First-principles data

Experiment gives SrSnO3 (Pnma) a band gap of 3.93 eV. According to DD-RSH-CAM+SOC, orthorhombic perovskite strontium stannate (space group No. 62) has a calculated largest gap near E_F of 4.962 eV and a calculated E_gap (HOMO-LUMO) of 4.962 eV.

At the GW (G0W0@r2SCAN) level, tetragonal KAuTe2 (space group No. 127) shows a calculated largest gap near E_F of 1.695 eV and a calculated E_gap (HOMO-LUMO) of 1.695 eV.

At the HSE06 level, the Pd_Hg defect in wurtzite-stannite Cu2HgSiS4 (1 in 4) shows a calculated largest gap near E_F of 1.006 eV and a calculated E_gap (HOMO-LUMO) of 0.506 eV.

According to HSE06, the P_Al^{×} defect (site 1 of 3) in triclinic In3Al3P2Sb4 (space group No. 1) (24-atom cell) has a calculated largest gap near E_F of 0.268 eV and a calculated E_gap (HOMO-LUMO) of 0.268 eV.

At the WC level, cubic ordered Rb0.5K0.5Cl (space group No. 225) shows a calculated largest gap near E_F of 4.835 eV and a calculated E_gap (HOMO-LUMO) of 4.835 eV.

At the HSE06 level, B substituting for C in TiC2O6 (space group P21/c) (25% B) shows a calculated largest gap near E_F of 2.057 eV, a calculated E_gap (HOMO-LUMO) of 1.961 eV, a net magnetic moment of the simulation cell (spin only) of 1 μB and a largest on-site spin moment of 0.348 μB.

According to r2SCAN+rVV10, the In_Bi defect in rhombohedral RbK2BiI6 (space group No. 146) (1 in 4) has a calculated largest gap near E_F of 2.423 eV and a calculated E_gap (HOMO-LUMO) of 2.423 eV.

According to HSE06, monoclinic CuBi3O6 (space group No. 10) (remark: doubtful) has a calculated largest gap near E_F of 1.488 eV.

According to HISS, a neutral Fe vacancy (site 2 of 2) in LiFeO3 (space group P1) (30-atom cell) (remark: not the ground state; doubtful) has a calculated largest gap near E_F of 2.534 eV, a calculated E_gap (HOMO-LUMO) of 2.534 eV, a net magnetic moment of the simulation cell (spin only) of 10 μB and a largest on-site spin moment of 2.696 μB.

At the HSE06 level, trigonal InCdGaF6 (space group No. 149) shows a calculated largest gap near E_F of 3.694 eV and a calculated E_gap (HOMO-LUMO) of 3.694 eV.

In the lab, AgCd2GaS4 (Pmn21) shows an optical gap of 2.15 eV (orthorhombic, 300 K). According to HISS, AgCd2GaS4 (space group Pmn21) has a calculated largest gap near E_F of 2.720 eV and a calculated E_gap (HOMO-LUMO) of 2.720 eV.

Measurements on CaF2 (Fm-3m) find a band gap of 11.6 eV (band edge from absorption shoulder above the 11.2 eV exciton peak, VUV optical spectroscopy). According to r2SCAN+D4, CaF2 (space group Fm-3m) has a calculated largest gap near E_F of 8.067 eV and a calculated E_gap (HOMO-LUMO) of 8.067 eV.

At the LDA level, orthorhombic ScAgPtO4 (space group No. 74) shows a calculated largest gap near E_F of 0.934 eV and a calculated E_gap (HOMO-LUMO) of 0.934 eV.

At the HSE06 level, the V_As^{×} defect (4-fold site) in orthorhombic CsMg2Cd2As3 (space group No. 47) (32-atom cell) shows a calculated largest gap near E_F of 0.987 eV and a calculated E_gap (HOMO-LUMO) of 0.000 eV.

Experimentally, undoped ZnSnP2 (I-42d) has a band gap of 1.68 eV. According to HSE06, the Bi_P defect in chalcopyrite zinc tin phosphide (25% Bi) has a calculated largest gap near E_F of 0.766 eV and a calculated E_gap (HOMO-LUMO) of 0.766 eV.

At the r2SCAN level, the Se_P defect (site 1 of 3) in monoclinic ordered AlP0.5Sb0.5 (space group No. 8) (11.1% Se) shows a calculated largest gap near E_F of 1.031 eV and a calculated E_gap (HOMO-LUMO) of 0.000 eV.

Experimentally, undoped InSe (P63/mmc) has a band gap of 1.27 eV (300 K, optical absorption). At the r2SCAN+rVV10 level, a neutral Li interstitial in beta-InSe (space group P63/mmc) (32-atom cell) shows a calculated largest gap near E_F of 0.820 eV and a calculated E_gap (HOMO-LUMO) of 0.000 eV.

According to PBE0, a neutral O vacancy (next to 1 Al, 2 Ga and 1 Mg) in MgZnGa2Al2O8 (space group Imm2) (28-atom cell) has a calculated largest gap near E_F of 3.816 eV and a calculated E_gap (HOMO-LUMO) of 3.816 eV.

At the r2SCAN level, the Mg_i^{×} defect in monoclinic ordered Mg0.25Cd0.375Zn0.375O (space group No. 6) (32-atom cell) shows a calculated largest gap near E_F of 0.801 eV and a calculated E_gap (HOMO-LUMO) of 0.801 eV.

According to M05, the Sr_Ca defect in reznitskyite (CaMgVO4F) (1 in 4) has a calculated largest gap near E_F of 6.462 eV and a calculated E_gap (HOMO-LUMO) of 6.462 eV.

At the HSE06 level, the Pb_In defect (site 3 of 3) in tetragonal ordered In0.75Ga0.25P0.5As0.5 (space group No. 115) (1 in 12) shows a calculated largest gap near E_F of 0.380 eV and a calculated E_gap (HOMO-LUMO) of 0.000 eV.

At the HSE06 level, the Ca_Na defect in orthorhombic NaAgF4 (space group No. 69) (1 in 4) (remark: doubtful: a hybrid seldom loses a moment, so this one has probably kept a false state from its start) shows a calculated largest gap near E_F of 4.358 eV, a calculated E_gap (HOMO-LUMO) of 0.000 eV, a net magnetic moment of the simulation cell (spin only) of 0.058 μB and a largest on-site spin moment of 0.009 μB.

According to HISS, BaCaSn2O6 (space group Pmn21) has a calculated largest gap near E_F of 4.336 eV and a calculated E_gap (HOMO-LUMO) of 4.336 eV.

According to HSE06, tetragonal sodium tetraselenide (space group No. 122) has a calculated largest gap near E_F of 2.133 eV and a calculated E_gap (HOMO-LUMO) of 2.133 eV.

According to TASK, Pb substituting for In (site 3 of 3) in In6GaP7 (space group Imm2) (1 in 12) has a calculated largest gap near E_F of 0.883 eV and a calculated E_gap (HOMO-LUMO) of 0.000 eV.

According to GW (G0W0@HSE06), a neutral O vacancy (site 1 of 3) in YGaO3 (space group C2/c) (40-atom cell) has a calculated largest gap near E_F of 4.978 eV and a calculated E_gap (HOMO-LUMO) of 4.978 eV.

Experiment gives undoped RbAuI4O12 (C2) a band gap of 2.5 eV. According to HISS, the V_O^{×} defect (site 3 of 6) in triclinic RbAuI4O12 (space group No. 1) (36-atom cell) has a calculated largest gap near E_F of 3.128 eV and a calculated E_gap (HOMO-LUMO) of 3.128 eV.

According to PBE0, the V_I^{×} defect in rhombohedral thallous iodate (space group No. 160) (45-atom cell) (remark: doubtful) has a calculated largest gap near E_F of 2.919 eV.

At the DD-RSH-CAM level, the H_i^{×} defect in trigonal NaCaYF6 (space group No. 143) (27-atom cell) shows a calculated largest gap near E_F of 8.587 eV, a calculated E_gap (HOMO-LUMO) of 8.587 eV, a net magnetic moment of the simulation cell (spin only) of 1 μB and a largest on-site spin moment of 0.402 μB.

According to HSE06, the Sn_P defect in monoclinic Cs3BP2 (space group No. 15) (1 in 8) has a calculated largest gap near E_F of 0.958 eV, a calculated E_gap (HOMO-LUMO) of 0.709 eV, a net magnetic moment of the simulation cell (spin only) of 1 μB and a largest on-site spin moment of 0.268 μB.

According to LDA, monoclinic Mg5P8 (space group No. 12) has a calculated largest gap near E_F of 0.247 eV and a calculated E_gap (HOMO-LUMO) of 0.247 eV.

According to r2SCAN+D3(BJ), the V_S^{×} defect (site 10 of 10) in monoclinic ordered Hf0.4Zr0.4Ti0.2S2 (space group No. 8) (30-atom cell) has a calculated largest gap near E_F of 0.899 eV and a calculated E_gap (HOMO-LUMO) of 0.047 eV.